Simulation summary

compound & symmetry & system & theory & remark & result & experiment \\
\hline
HfVSe$_{4}$ & No. 10 & - & HSE06+D3(BJ) & - & mean atomic volume 21 Å³/atom & - \\
KVOBr3Cl & P1 & +1.5% biaxial strain in the (001) plane & hybrid DFT (HSE06) & - & calculated smallest valence-to-conduction band gap at the same k-point 2.053 eV & - \\
Hf$_{5}$Co$_{3}$ & No. 123 & - & DFT (r2SCAN) & - & mean atomic volume 17 Å³/atom & - \\
1T-silicon ditelluride & - & +1% uniaxial deformation along [11$\bar{2}$0] & r²SCAN+D3(BJ) & without LO-TO splitting & top zone-centre optical mode 332 cm⁻¹ & - \\
InFeBr$_{6}$ & No. 2 & - & r²SCANh & - & calculated electronic band gap 1.6 eV & - \\
MoAlB4 & P6/mmm & - & hybrid DFT (HSE06) & - & calculated electronic band gap 0.0 eV & - \\
BaAlAu$_{2}$Zn & No. 119 & with the lattice vectors of BaMgAu$_{2}$Zn & r²SCAN+SOC & - & electronic DOS in a window of about ±0.2 eV centered on the Fermi energy 0.434 states/eV per atom & - \\
GeBi$_{2}$Te$_{4}$ & No. 166 & - & DFT (LDA) & - & lowest Γ-point phonon frequency excluding acoustic modes (imaginary reported as negative) 34.98 cm⁻¹ & - \\
IrAsO4 & I41md & - & MS-B86bl & - & electronic DOS in a window of about ±0.4 eV centered on the Fermi energy 0.339 states/eV per atom; spin polarization around the Fermi energy -14.54 %; largest atomic spin magnetic moment 0.152 μB & - \\
V$_{3}$Cu & No. 65 & pressure: 10 GPa & DFT (r2SCAN) & without LO-TO splitting & top zone-centre optical mode 308 cm⁻¹ & - \\
Ga2AlPBi2 & I-4m2 & - & DFT (r2SCAN) & - & mean atomic volume 28 Å³/atom & - \\
Zn$_{4}$La & No. 139 & - & PET-MAD-S 1.6 (machine-learned potential) & - & mean atomic volume 19 Å³/atom & Zn4La (Cmcm): volume = 20.01 Å³/atom (296 K, diffraction) \\
GaAl$_{7}$Sb$_{8}$ & No. 156 & - & DFT (PBEsol) & - & K$_{0}$ 54 GPa & - \\
ZrZnIn & P63/mmc & - & DFT (r2SCAN) & - & mass density 7.729 g cm⁻³; ⟨d$_{NN}$⟩ 2.780 Å; average distance between Zn and its 11 nearest neighbours 2.993 Å & - \\
FrKF$_{2}$ & No. 166 & -3.6% equibiaxial strain in (0001) & DFT (PBEsol) & - & total energy per atom referenced to zero strain 8.890 meV atom⁻¹; direction-averaged in-plane stress σ$_{ip}$ (positive for tension) -1.781 GPa & - \\
calcium carbodiimide & No. 166 & - & DFT (r2SCAN) & - & mean atomic volume 15 Å³/atom & volume = 14.54 Å³/atom (diffraction) \\